Simulation summary

Within r²SCAN+D3(BJ), trigonal In3Sb2As (P3m1, trigonal) (sheared by +0.75% between the [0001] and [11-20] axes) is found to have a calculated bandgap of 0.00 eV.

Within PET-OMat-S+D3(BJ) (machine-learned potential), hexagonal La2SSe2 (P-6m2, hexagonal) (remark: without LO-TO splitting) is found to have a highest Γ-point phonon frequency of 322 cm-1.

rhombohedral CsBrF6 (R-3, rhombohedral) was studied in vdW-DF-C09, where its lowest zone-centre optic mode frequency (negative when imaginary) equals 79.05 cm-1.

Within GGA-PBEsol, monoclinic Ge5C3 (Cm, monoclinic) (+3% (001) biaxial strain) is found to have a mean atomic volume of 14.9 A^3/atom.

Within AM05, a 2D form of ordered W0.5Mo0.5S2 (uniaxially strained by +2% along a shortest lattice vector, transverse dimensions unchanged) is found to have a VBM depth below vacuum of 5.77 eV.

Within GGA-PBE, orthorhombic La2GaAl2As (lanthanum gallium aluminum arsenide) (Imm2, orthorhombic) (+2.4% (001) biaxial strain) is found to have a mean atomic volume of 24.9 A^3/atom.

Within MACE-MPA-0 (machine-learned potential), a 2D form of MoS2 (molybdenum sulfide) (uniaxial strain ε_xx = +0.5%, x ∥ shortest lattice vector) is found to have an E(ε) − E(0) of 0.335 meV atom⁻¹ and a uniaxial stress as force per unit width (positive for tension) of 0.717 N/m.

Within HSE06@PBE, rhombohedral ordered In1.5Ga0.5O3 (R3, rhombohedral) (+1.5% (0001) biaxial strain, out-of-plane dimension fixed) is found to have a calculated direct gap E_g,dir of 2.811 eV.

Within GGA-PBE, cubic intermetallic TiMoNi4 (F-43m, cubic) is found to have a calculated bandgap of 0.00 eV.

monoclinic InGa5P6 (indium gallium phosphide) (Cm, monoclinic) was studied in GGA-PBEsol, where its effective mass of electrons equals 0.12 m_0.

Within rSCAN, NaCl-type NdO (remark: doubtful) is found to have an electronic DOS in a window of about ±0.2 eV centered on the Fermi energy of 0.762 states/eV per atom and a spin polarisation near the Fermi level of 64.02 %.

Within GGA-PBE, cubic TaC is found to have a mean atomic volume of 11.1 A^3/atom. In experiments on it, the volume is 11.04 Å³/atom (diffraction).